Computed values

Compound & Space group & Case & Functional & Remark & Cell volume per atom [Å^3/atom] & observed \\
\hline
calcium zirconium tin carbide (Ca3Zr3Sn2C2) & #115 & (100)-plane biaxial strain: -1% & SevenNet-0 (machine-learned potential) & - & 20.8 & - \\
titanium nitride (TiN) & - & uniaxial strain ε = +1.5% along [110] & PET-OMAD-S (machine-learned potential) & - & 9.3 & unstrained TiN (Fm-3m): volume = 9.51 Å³/atom (diffraction) \\
Nb & Im-3m & - & PBE & - & 18.1 & volume = 18.07 Å³/atom (diffraction) \\
Sc4Se3S & #221 & - & rev-vdW-DF2 & - & 19.6 & - \\
Ba2ZrPbO6 & Fm-3m & at 5 GPa & PBE & - & 15.0 & - \\
indium sulfide (InS) & #160 & - & r2SCAN+D3(BJ) & - & 26.4 & InS (Pnnm): volume = 23.29 Å³/atom (diffraction) \\
Ge3Si & #156 & - & CHGNet 0.3.0 (machine-learned potential) & - & 22.9 & - \\
C15 TaV2 & #227 & - & PET-OMat-S (machine-learned potential) & - & 15.1 & volume = 15.29 Å³/atom (diffraction) \\
MgCo3O4 & P2/m & -2.4% uniaxial strain along [010] & rigid-ion Morse (force field) & doubtful & 9.4 & - \\
scandium aluminum nitride (ScAl3N4) & #8 & - & PBEsol & - & 11.3 & - \\
gallium aluminum phosphide (Ga7AlP8) & #115 & (001)-plane biaxial strain: -1.2% & GFN1-xTB (tight binding) & - & 22.1 & - \\
WMo & Cmmm & +1% uniaxial strain along [001] & MACE-MPA-0 (machine-learned potential) & - & 15.9 & - \\